Crystal & Symmetry & System & Functional & Remark & Result & observed \\
\hline
SrPtIn$_2$ & Cmcm, no. 63 & - & r2SCAN+rVV10 & - & energy of formation -0.79 eV/atom & - \\
MnCo$_2$Ga$_4$ & P4/mmm, no. 123 & $\mathrm{V_{Mn}}$[0] defect & r²SCAN & - & change of the net moment by a vacancy 2.01 μB & - \\
Hf$_3$Zr$_6$O & Cmc2$_1$, no. 36 & (021) slab & r²SCAN & - & surface energy 1.99 J/m2 & - \\
Co2BeSi & P4/mmm & - & r²SCAN & - & volume 9.4 Å³/atom & - \\
ordered Hf$_3$Sn$_{0.125}$Ge$_{0.875}$O$_8$ & P$\bar{4}$2m, no. 111 & - & r²SCAN & - & volume 10.9 Å³/atom & - \\
La$_2$Y$_3$Ru$_2$ & C2/m, no. 12 & - & r²SCAN & - & energy of formation -0.28 eV/atom & - \\
CuGe2P3 & Cc & - & HSE & - & calculated least direct gap 1.09 eV & CuGe2P3 (E1, F-43m): optical gap 0.9 eV (powder, 300 K, diffuse reflection) \\
La4N2Se3 & C2/c & - & G0W0@r2SCAN (with r2SCAN's spin-orbit coupling added) & - & calculated least direct gap by G0W0 with spin-orbit coupling 2.58 eV; calculated excess of the least direct gap over the band gap by G0W0 with spin-orbit coupling 0.03 eV & - \\
TaO (tantalum monoxide) & Pm$\bar{3}$m, no. 221 & - & GGA-PBEsol & - & density 13.33 g/cm³; energy above competing phases -11 meV/atom; states at Fermi level 0.31 per eV per atom & - \\
InAsTe$_3$ & P2$_1$/c, no. 14 & - & r²SCAN & - & volume 36.3 Å³/atom & - \\
KCu2NbSe4 & Ama2 & - & the study of doping limits (r2SCAN, against HSE06's band edges) & - & n-type doping limit below the conduction-band bottom 0.53 eV; p-type doping limit above the valence-band top -0.22 eV & - \\
CaGe7P10 & P1 & - & r²SCAN & - & net moment 0.00 μB/atom & - \\
ScNi$_2$Sb$_2$ & P4/nmm, no. 129 & - & r²SCAN & - & energy of formation -0.41 eV/atom & - \\
Rb$_2$AgIn$_7$ & P$\bar{4}$m2, no. 115 & - & r²SCAN & - & volume 30.3 Å³/atom & - \\
tetradymite (Bi$_2$Te$_2$S) & R$\bar{3}$m, no. 166 & - & HSE06 with spin-orbit coupling & - & band gap by HSE06 with spin-orbit coupling 0.33 eV; inversion energy by HSE06 (negative if inverted) -0.38 eV & - \\
Sn$_8$Po(CN)(SCN)$_7$F$_8$ & Cm, no. 8 & - & r2SCAN+rVV10 & - & volume 20.0 Å³/atom & - \\
BaMgNi & P2$_1$/m, no. 11 & - & r2SCAN+rVV10 & - & shear modulus 11 GPa; Young's modulus 26 GPa & - \\
tetragonal strontium disilicide & - & (110) slab & r²SCAN & - & work function 3.38 eV & - \\
BeAl2SiN4 & Pc & - & the study of doping limits (r2SCAN+rVV10, against HSE06's band edges) & - & p-type doping limit above the valence-band top 2.23 eV; n-type doping limit below the conduction-band bottom 2.00 eV; higher doping limit 2.23 eV & - \\
BiSbTe$_3$ & R3m, no. 160 & - & HSE & - & calculated least direct gap 0.69 eV & - \\
ordered Mg$_{0.25}$Hg$_{0.75}$S & I$\bar{4}$2m, no. 121 & - & derived from HSE06, and from the study of doping limits (r2SCAN+rVV10, against HSE06's band edges) & - & span between the two doping limits 1.42 eV & - \\
Ga$_4$S$_3$ & Pnnm, no. 58 & - & the study of doping limits (r2SCAN+rVV10, against HSE06's band edges) & - & n-type doping limit below the conduction-band bottom 0.77 eV; p-type doping limit above the valence-band top 0.60 eV & - \\
TlSrCl$_3$ & Cmcm, no. 63 & - & r2SCAN+rVV10 & - & bulk modulus 25 GPa & - \\
cubic dititanium carbide & - & (100) slab & RPBE & on (100), next to Ti, at a higher saddle than the lowest, with the bond at 1.18 Å & transition-state energy for splitting N2 in RPBE -0.373 eV & - \\
ZnGaSbTe & R3m & (11-20) surface & r2SCAN+rVV10 & - & ionization energy 5.02 eV & - \\
Y$_3$CuSiS$_7$ & P6$_3$, no. 173 & - & r2SCANh & - & volume 20.1 Å³/atom & - \\
orthorhombic BiSbSe$_3$ & Pnma, no. 62 & - & the study of doping limits (r2SCAN+rVV10, against HSE06's band edges) & - & n-type doping limit below the conduction-band bottom 0.07 eV; p-type doping limit above the valence-band top 0.21 eV & - \\
Ga3SiCN3 & Pm & - & r²SCAN & - & electrons' distance to the next band at their edge 1.77 eV; holes' least distance to the next band, among the states near their edge 0.08 eV; hole mass in the lightest direction 0.39 mₑ; hole mass in the heaviest direction 2.24 mₑ; distance from the holes' edge to the other spin's 0.00 eV; holes' distance to the next band at their edge 0.16 eV & - \\
Ni$_{15}$CuSi$_{24}$ & P3m1, no. 156 & - & r²SCAN & - & volume 12.9 Å³/atom & - \\
TaFePt$_6$ & P4/mmm, no. 123 & - & r²SCAN & - & energy of formation -0.55 eV/atom & - \\
Mg3PuN4 & P2/c, #13 & - & r²SCAN & - & calculated least direct gap 0.53 eV & - \\
InP$_3$O$_9$ (indium metaphosphate) & P$\bar{1}$, no. 2 & - & HSE & - & volume 15.6 Å³/atom & InP3O9 (Cc): volume 13.12 Å³/atom (diffraction) \\